Computed values

ordered Hf0.5Zr0.5O2 [I-4m2, #119]; HSE06@PBE; calculated VBM–CBM gap 6.0 eV
InGa3Al2N6 [P3m1, #156], neutral N vacancy (V_N) (site 1 of 6), vs. pure elements, 36 atoms/cell; DFT (PBEsol); ΔEf 1.2 eV
TaSe2 [P63/mmc]; DFT (PBE) (remark: doubtful); electronic DOS in a window of about ±0.4 eV centered on the Fermi energy 0.643 states/eV per atom
MgAl2 (100) [Cmcm, #63], slab thickness = 8.3 Å; r2SCAN meta-GGA; E_vac − EF 4.1 eV
ordered CoSi0.75Ge0.25 [R3, #146]; vdW-DF-cx; formation energy per atom -0.5 eV atom⁻¹
ordered Zr0.25Ti0.75Si2 [Amm2, #38], neutral Ti vacancy (V_Ti) (site 1 of 2), vs. pure elements, 36 atoms/cell; PET-OMat-S (machine-learned potential); ΔEf 3.2 eV
Ga2AlAsSb2 [Cm], neutral As vacancy (site 2 of 2), 36-atom cell; DFT (PBE); mean outward displacement of first-shell atoms from the defect site -0.097 Å; displacement d_max of the most displaced host atom 0.630 Å
α-Ga2O3 [R-3c], neutral O vacancy, 40-atom cell; DFT (PBE); mean outward displacement of first-shell atoms from the defect site -0.083 Å; displacement d_max of the most displaced host atom 0.298 Å
3R-tungsten(IV) sulfide [R3m, #160], two-dimensional crystal, 4 layers thick; DFT-LDA; calculated smallest direct gap 1.658 eV; vs expt.: bulk WS2 (3R, R3m): smallest direct gap 2.06 eV (77 K, A exciton transition energy, exciton binding not added)
ScIn3Ga2Al2O12 [R3, #146]; DFT (PBE) (remark: doubtful); harmonic mean of the directional hole effective masses 2.672 mₑ
HfTaN2 [P-6m2], (11-20) surface, 7.5 Å film; DFT (PBEsol); E_vac − EF 4.2 eV
VNbS4 (100) [Cmmm, #65], slab thickness = 4.1 Å; DFT (PBE) (remark: doubtful: it includes the strain energy of another functional's geometry); surface energy σ 0.8 J m⁻²
NaCl-type barium monosulfide (110), slab thickness = 11.2 Å; HSE06 hybrid DFT; electron affinity χ 1.8 eV; vs expt.: BaS (cubic, Fm-3m): electron affinity 0.84 eV (800 K)
AuCd3 [Pm-3m, #221], Pt-on-Au substitution (Pt_Au), 1 of 8 replaced; rev-vdW-DF2; electronic DOS in a window of about ±0.4 eV centered on the Fermi energy 0.277 states/eV per atom
PbSnO2 [P4mm, #99], two-dimensional crystal, 3 layers thick; rev-vdW-DF2 (remark: doubtful); VBM depth below vacuum 5.6 eV
cubic dimagnesium stannide (111), slab thickness = 3.9 Å; DFT (PBEsol) (remark: doubtful: it includes the strain energy of another functional's geometry); surface energy σ 0.6 J m⁻²
CsCuHfN2 [P-4m2, #115]; PET-OMAD-S (machine-learned potential); atomic volume 19 Å³ per atom
TaMn2 [P63/mmc, #194]; DFT (PBEsol); lattice parameter a 4.747 Å; c 7.791 Å; vs expt.: a = 4.806, c = 7.952 Å (diffraction)
Hf2Ge [I4/mcm], neutral Hf vacancy, under -2% of biaxial strain in the (001) plane, 24-atom cell; DFT (PBE); electronic DOS in a window of about ±0.4 eV centered on the Fermi energy 0.678 states/eV per atom
Na2TaNbO6 [R3]; DFT (PBEsol); Debye temperature (elastic) 499.0 K
In2GaAlN4 (010) [Cm, #8], slab thickness = 5.0 Å; HSE06@PBE; electron affinity χ 4.5 eV
In2GaAs3, film, in (11-20) orientation,, ~11 Å slab cut parallel to {110} of the cubic parent structure, with N occupying the outermost As sites; HSE06@PBE; calculated VBM–CBM gap 0.4 eV
NbSTe [R3m, #160]; PBE+D3(BJ); lattice parameter a 3.457 Å; c 19.02 Å; density ρ 6.391 g/cc; nearest-neighbor distance averaged over all atoms 2.572 Å; average interlayer spacing 6.340 Å
Cd2Mg6Hg2S8TeSe [Pm, #6]; DFT (PBEsol); density ρ 4.137 g/cc; nearest-neighbor distance averaged over all atoms 2.488 Å; lattice parameter a 7.103 Å; unit cell dimension b 4.136 Å; c 17.05 Å; cell angle beta (conventional cell) 98.24 deg